Calculated properties

Task: estimate the DFT (r2SCAN) result for monoclinic ordered Cd0.25Hg0.25Zn0.5Te (010) (Cm, No. 8) (11.1-Å-thick slab).
Answer: electron affinity χ 3.78 eV

Task: estimate the hybrid DFT (HSE06) result for hexagonal SrO (10-11) (P63/mmc, No. 194) (6.0-Å-thick slab).
Answer: electron affinity χ 2.39 eV
As measured, SrO (Fm-3m) has an electron affinity of 1 eV.

Task: estimate the N12-SX result for the (11-20) surface of BaBi2O6 (P-31m) (8.4 Å film).
Answer: electron affinity χ 5.29 eV

Task: estimate the rVV10 result for a sheet of Mo2SSe2Te (C2/m) (1 layer) (remark: doubtful).
Answer: electron affinity χ 3.70 eV

Q: What does N12-SX give for the (100) surface of Sc3AuO6 (P-1) (6.4 Å film)?
A: The electron affinity χ is 2.64 eV.

Task: estimate the PBEsol+D3(BJ) result for orthorhombic ordered Cd0.6Hg0.4Se0.2Te0.8 (100) (Imm2, No. 44) (4.6-Å-thick slab).
Answer: electron affinity χ 3.51 eV

Task: estimate the HISS result for a (100) film of BaMgAsF (~11 Å thick, indexed on the ordered crystal's axes, outermost As replaced by Sb).
Answer: electron affinity χ 2.51 eV

Task: estimate the rVV10 result for a sheet of Ga8Te3Se5 (Cm) (2 layers) (remark: doubtful).
Answer: electron affinity χ 4.86 eV

Q: What does HISS give for orthorhombic ordered CdS0.6Te0.4 (100) (Imm2, No. 44) (8.6-Å-thick slab)?
A: The electron affinity χ is 3.75 eV.

Task: estimate the hybrid DFT (HSE06) result for the (100) surface of GdCuS2 (P21/c) (12.5 Å film).
Answer: electron affinity χ 3.11 eV

Task: estimate the DFT (PBEsol) result for orthorhombic ordered Mg0.4Cd0.4Zn0.2S (100) (Imm2, No. 44) (6.0-Å-thick slab).
Answer: electron affinity χ 3.83 eV

Task: estimate the HSEsol result for hexagonal CsY2TlSe4 (11-20) (P-6m2, No. 187) (10.3-Å-thick slab).
Answer: electron affinity χ 2.11 eV

Q: What does HISS give for cubic Rb2NaCrF6 (110) (Fm-3m, No. 225) (11.9-Å-thick slab)?
A: The electron affinity χ is 1.60 eV.

Task: estimate the DFT (PBEsol) result for a (11-20) film of CdInPSe (about 8 Å thick (on the ordered crystal's own axes), with Sb for the outermost P).
Answer: electron affinity χ 3.87 eV

Task: estimate the vdW-DF-cx result for triclinic Ag2PdSnF8 (110) (P-1, No. 2) (3.7-Å-thick slab).
Answer: electron affinity χ 5.35 eV

Task: estimate the DFT-LDA result for orthorhombic ordered Cd0.6Zn0.4S0.6Se0.4 (100) (Imm2, No. 44) (4.0-Å-thick slab).
Answer: electron affinity χ 3.86 eV

Q: What does HISS+SOC give for orthorhombic BiAlO3 (001) (Pcca, No. 54) (14.7-Å-thick slab)?
A: The electron affinity χ is 3.62 eV.

Task: estimate the DFT (r2SCAN) result for a (001) film of Pb2RuBiO6 (~8 Å thick, indexed on the ordered crystal's axes, outermost Pb replaced by Sr).
Answer: electron affinity χ 2.52 eV

Q: What does HSE06@PBE give for anatase-type ZrO2 (110) (7.1-Å-thick slab)?
A: The electron affinity χ is 1.91 eV.
Experimentally, ZrO2 (phase not stated) has an electron affinity of 2.4 eV.

Q: What does DFT (r2SCAN) give for a sheet of HfPt3Se8?
A: The electron affinity χ is 4.63 eV.

Q: What does r2SCAN+rVV10 give for orthorhombic GeSe (010) (Imm2, No. 44) (15.8-Å-thick slab)?
A: The electron affinity χ is 4.54 eV.
Measurements on GeSe (Pnma) find an electron affinity of 4.27 eV (ionisation energy less the band gap).

Task: estimate the r2SCAN+D3(BJ) result for trigonal MgZn2O3 (11-20) (P-3m1, No. 164) (7.5-Å-thick slab).
Answer: electron affinity χ 3.95 eV

Q: What does hybrid DFT (HSE06) give for the (010) surface of Tl2HgSe2 (Pbam) (11.4 Å film)?
A: The electron affinity χ is 3.63 eV.

Q: What does mTASK give for the (100) surface of In2BP3 (I-4m2) (7.5 Å film)?
A: The electron affinity χ is 3.95 eV.